{"compound": "cubic ZrPtGe (zirconium platinum germanide)", "space_group": "F-43m", "system": "at 12 GPa", "method": "PBEsol", "volume per atom [Å³/atom]": 18.0, "observed": "ZrPtGe (Pnma) at ambient pressure: volume 16.91 Å³/atom (295 K, diffraction)"}
{"compound": "wurtzite AlP", "space_group": "P63mc", "method": "PBEsol", "bulk modulus [GPa]": 87, "observed": "AlP (F-43m): bulk modulus 95 GPa"}